According to DFT-HSE06, the orthorhombic Hg2MgSTe2(100) surface in Imm2, #44 (film 8.9 angstroms in thickness) has a calculated minimum direct band gap of 1.378 eV.

According to HSE06@PBE, orthorhombic tridymite (silica) in C2221, #20 has a calculated minimum direct band gap of 7.427 eV. In experiments on SiO2 (P42/mnm), the optical gap is 8.75 eV (single crystal, 290 K, optical absorption threshold).

According to PBE0@PBE, trigonal Ge2SeSnTe2 in P3m1, #156 has a calculated minimum direct band gap of 1.029 eV.

According to HSE06@PBE, a sheet of SnSSe in P63mc (2 layers) has a calculated minimum direct band gap of 1.850 eV.

At the DFT (LDA) level, a 2D sheet of rhombohedral antimony(III) telluride in R-3m, #166 (1-layer slab) shows a calculated minimum direct band gap of 0.933 eV.

According to DFT-PBE, the wurtzite indium nitride(10-10) surface (film 12.3 angstroms in thickness) has a calculated minimum direct band gap of 0.323 eV. In experiments on bulk InN (P63mc), the band gap is 0.7 eV (300 K, direct).

At the DFT (LDA) level, the hexagonal BaBiLi(10-10) surface in P-62m, #189 (film 14.5 angstroms in thickness) shows a calculated minimum direct band gap of 0.497 eV.

At the r²SCAN+D3(BJ) level, a 2D sheet of monoclinic Pt2S2Se4Ti in Cm, #8 (1-layer slab) shows a calculated minimum direct band gap of 0.912 eV.

According to PBE0@PBE, the (110) surface of HfSnS4 in Imma (10.4 Å film) has a calculated minimum direct band gap of 2.708 eV.

At the PBE0@PBE level, the orthorhombic ordered Sn0.5Si0.5O2(110) surface in C2221, #20 (film 10.2 angstroms in thickness) shows a calculated minimum direct band gap of 5.259 eV.

At the BLYP level, the monoclinic GeHfO7Sc2(010) surface in Cm, #8 (film 4.4 angstroms in thickness) shows a calculated minimum direct band gap of 3.280 eV.

At the DFT-r2SCAN level, the (001) surface of CsGaS2-mC16 in C2/c (8.3 Å film) shows a calculated minimum direct band gap of 3.166 eV.

According to PBE+D3(BJ), the tetragonal GaIn2P3(100) surface in I-4m2, #119 (film 10.1 angstroms in thickness) has a calculated minimum direct band gap of 1.208 eV.

According to PBE+D3(BJ), orthorhombic ordered Ga0.4Al0.6P0.4As0.6 in Imm2, #44 has a calculated minimum direct band gap of 1.373 eV.

According to SCAN, the trigonal Al2AsGaP2(11-20) surface in P3m1, #156 (film 7.8 angstroms in thickness) has a calculated minimum direct band gap of 1.704 eV.

At the HSE06@PBE level, monoclinic ordered Sn0.5Ge0.5O2 in P21/c, #14 shows a calculated minimum direct band gap of 2.579 eV.

According to SCAN, the (100) surface of Bi2O2S in I4/mmm (3.8 Å film) has a calculated minimum direct band gap of 1.867 eV.

According to HSE06@PBE, a 2D sheet of orthorhombic ordered In0.5Ga0.5Se in Pmn21, #31 (1-layer slab) has a calculated minimum direct band gap of 2.544 eV.

According to DFT-PBEsol, the monoclinic ordered Sc0.6In0.2Al0.2N(010) surface in Cm, #8 (film 4.5 angstroms in thickness) has a calculated minimum direct band gap of 1.786 eV.

According to HSE06@PBE, the monoclinic lanthanum lutetium oxide(010) surface in P21/m, #11 (film 5.6 angstroms in thickness) has a calculated minimum direct band gap of 4.079 eV. When bulk LaLuO3 (perovskite, Pnma) is measured, the optical gap is 5.6 eV.

According to PBE+D3(BJ), monoclinic AlInO3 in C2/m, #12 has a calculated minimum direct band gap of 2.733 eV.

At the HSE06@PBE level, monoclinic STeW in C2/m, #12 shows a calculated minimum direct band gap of 1.538 eV.

At the DFT (LDA) level, the (110) surface of zinc-blende SiGe in F-43m (17.6 Å film, hydrogen-capped) shows a calculated minimum direct band gap of 0.742 eV.

According to r²SCAN+D4, the orthorhombic AsIn3P2(100) surface in Imm2, #44 (film 6.3 angstroms in thickness) has a calculated minimum direct band gap of 1.270 eV.

According to BLYP, the rhombohedral ordered Ge0.25Si0.75(11-20) surface in R3m, #160 (H-terminated 3.9 Å slab) has a calculated minimum direct band gap of 2.284 eV.

According to DFT-PBE, the chalcopyrite silver indium selenide(110) surface in I-42d, #122 (film 4.4 angstroms in thickness) has a calculated minimum direct band gap of 1.894 eV. In the lab, bulk AgInSe2 (I-42d) shows a band gap of 1.18 eV.

According to HSEsol, the (110) surface of NaI in Fm-3m (9.0 Å film) has a calculated minimum direct band gap of 4.252 eV. In the lab, bulk NaI (Fm-3m) shows a band gap of 5.9 eV (300 K, Tl-activated scintillator).

According to DFT-PBEsol, the (110) surface of Na2Mg2SbAs in Pmma (6.7 Å film) has a calculated minimum direct band gap of 0.671 eV.

According to GLLB-SC, a 2D sheet of monoclinic antimony tribromide in C2/m, #12 (1-layer slab) has a calculated minimum direct band gap of 4.157 eV.

According to PBE0@PBE, a 2D sheet of monoclinic ordered GaSe0.25S0.75 in Cm, #8 (2 ML) has a calculated minimum direct band gap of 3.494 eV.

According to HSE06@PBE, the (11-20) surface of ferroelectric LiNbO3 in R3c (7.7 Å film) has a calculated minimum direct band gap of 4.798 eV. Experiment gives bulk LiNbO3 (R3c) a smallest direct gap of 4.0 eV (single crystal, 298 K, direct transition).

According to HSE06@PBE, the rhombohedral ordered Mg0.5Cd0.5S(11-20) surface in R-3m, #166 (film 7.6 angstroms in thickness) has a calculated minimum direct band gap of 1.854 eV.